First-principles data

Q: What does BEEF-vdW, Reuss's bound, as under hydrostatic pressure give for FeOCl [#59]?
A: The bulk modulus B0 is 25 GPa.
When it is measured, the bulk modulus is 45 GPa (FeOCl type, 6 K, XRD equation of state).

Q: What does r2SCANh give for celestine (SrSO4)?
A: The V/N is 12.8 Å³/atom.
Measurements on it find a volume of 12.83 Å³/atom (diffraction).